| formula | space group | case | theory | computed smallest direct gap [eV] | lab value |
|---|---|---|---|---|---|
| YAgO2 | P6_3/mmc | +3.6% biaxial strain in the (0001) plane | GLLB-SC | 4.572 | - |
| rutile TiO2 | - | - | PBE | 1.884 | smallest direct gap = 3.2 eV (rutile) |
| Mo3S4Se2 | - | 2D slab | PBE0@PBE | 2.890 | - |
| InP | - | +1% biaxial strain in the (001) plane | HSE06@PBE | 0.979 | unstrained InP (zincblende, F-43m): band gap = 1.34 eV (298 K, direct) |
| HfZr2TiO8 | C222 | -0.8% uniaxial strain along [001] | PBEsol0 | 5.340 | - |
| KNbSe2 | P6_3/mmc | -3% biaxial strain in the (0001) plane, other dimensions held | r2SCAN | 1.469 | - |
| Sc2InGaO6 | P-3m1 | +1.6% biaxial strain in the (0001) plane, other dimensions held | rev-vdW-DF2 | 1.937 | - |
| Au2BiInO4 | P-3m1 | - | vdW-DF-cx | 1.244 | - |
| BaBrI | F-43m | at 4 GPa | PBE+D3(BJ) | 4.047 | BaBrI (Pnma) at ambient pressure: optical gap = 5.3 eV (78 K) |
| ordered Sn0.5Si0.5O2 | Cmmm | -3% biaxial strain in the (001) plane | r2SCAN | 3.567 | - |
| ordered Ga0.5Al0.5N | P3m1 | -2.4% biaxial strain in the (11-20) plane, other dimensions held | PBE | 2.868 | - |
| ordered W0.5Mo0.5SeTe | P3m1 | +2.25% biaxial strain in the (0001) plane | PBE0 | 2.174 | - |
| InGaPAs | I212121 | -0.5% uniaxial strain along [010] | HSE06@PBE | 1.118 | - |
| InAl2Sb3 | P3m1 | - | HSE06 | 1.066 | - |
| r-BN | R3m | - | LAK | 5.497 | BN (hexagonal layered, P63/mmc): smallest direct gap = 6.36 eV (film, 300 K, photocurrent excitation spectroscopy) |
| S | P3_221 | - | r²SCAN+D3(BJ) | 2.456 | - |
| SrMg2Sb2 | P-3m1 | - | HSE06@PBE | 2.108 | - |
| AgAsO2 | C2 | +0.5% uniaxial strain along [001] | rSCAN | 2.825 | - |
| rhombohedral BaTiO3 | R3m | - | GW (G₀W₀@PBE) | 4.065 | BaTiO3 (tetragonal, P4mm): smallest direct gap = 3.13 eV (single crystal, 298 K, from k^2 extrapolation, optical absorption edge) |
| ordered Hf0.5Ti0.5O2 | P-3m1 | - | LDA | 2.383 | - |
| Al5InN6 | P2/m | - | HSE06 | 4.960 | - |
| Li2BeSiO4 | Pc | +1.5% uniaxial strain along [010] | rSCAN | 7.025 | - |
| cubic SrTiO3 | Pm-3m | +1.2% uniaxial strain along [110] | HSE06 | 3.623 | unstrained SrTiO3 (cubic perovskite, Pm-3m): smallest direct gap = 3.75 eV |
| InSb3Se6 | R3m | - | HSEsol | 0.262 | - |